DFT results

## monoclinic BeS (Cc)
r2SCAN meta-GGA results
K0: 84 GPa
experiment: BeS (F-43m): bulk modulus = 105 GPa